Simulation summary

- ordered Hf0.5Zr0.5O2 [Pc], -1.5% biaxial strain in the (001) plane: GW (G₀W₀@PBEsol) calculated band-gap energy 5.72 eV
- WRuIr2O8 [Cmmm]: PET-OMat-S (machine-learned potential) mean atomic volume 11.2 Å³ per atom
- wurtzite MgTe: r²SCAN calculated band-gap energy 3.16 eV; vs experiment: band gap = 3.49 eV (β, wurtzite, direct)
- ZnSnO2 [Pm], at 4 GPa: GGA-PBE mean atomic volume 14.5 Å³ per atom
- ordered Ge1.5Si1.5N4 [Cc], +1% biaxial strain in the (010) plane: GGA-PBE E_strained − E_unstrained 2.681 meV/atom, average in-plane stress (tensile positive) 3.672 GPa
- ordered Al0.4Ga0.6N [R3m]: r2SCAN+SOC (remark: doubtful: it includes the strain energy of another functional's geometry) ΔHf -1.03 eV atom⁻¹
- WHf2SnS8 [C2/m]: TPSS (remark: doubtful: it includes the strain energy of another functional's geometry) ΔHf -0.97 eV atom⁻¹
- W2SnS5Se, two-dimensional crystal: r2SCAN+rVV10 (remark: doubtful) valence band maximum below the vacuum level 5.81 eV
- WZ InP, +6.75% shear strain between [11-20] and [1-100]: PET-OMat-S (machine-learned potential) (remark: without LO-TO splitting) highest-frequency Γ mode without LO–TO splitting 311 cm⁻¹; vs experiment: InP (F-43m): highest zone-centre phonon = 304 cm⁻¹ (at room temperature, by Raman scattering, on a single crystal)
- HfSi3O8 [P2]: r²SCAN (remark: doubtful: it includes the strain energy of another functional's geometry) ΔHf -3.02 eV atom⁻¹
- β-Ge3N4 [P63/m]: GGA-PBE me* 0.23 m₀
- NaTiO3 [P4mm]: GGA-PBE electronic density of states near the Fermi level (within about 0.2 eV) 0.599 states/eV per atom
- α-Sr2VO4 [I4/mmm]: HSE largest atomic spin magnetic moment 0.809 μB
- Zr2TiSnS8 [C2/c]: HSE (remark: doubtful: it includes the strain energy of another functional's geometry) relative energy vs. the C2/m ordering with 67% heteroatomic pairs -4.956 meV/atom
- Mg3Al4 [C2/m], +1% biaxial strain in the (001) plane: rev-vdW-DF2 (remark: doubtful: it includes the strain energy of another functional's geometry) E_strained − E_unstrained -1.619 meV/atom
- PdAuSn8 [C222]: GGA-PBEsol mean atomic volume 24.1 Å³ per atom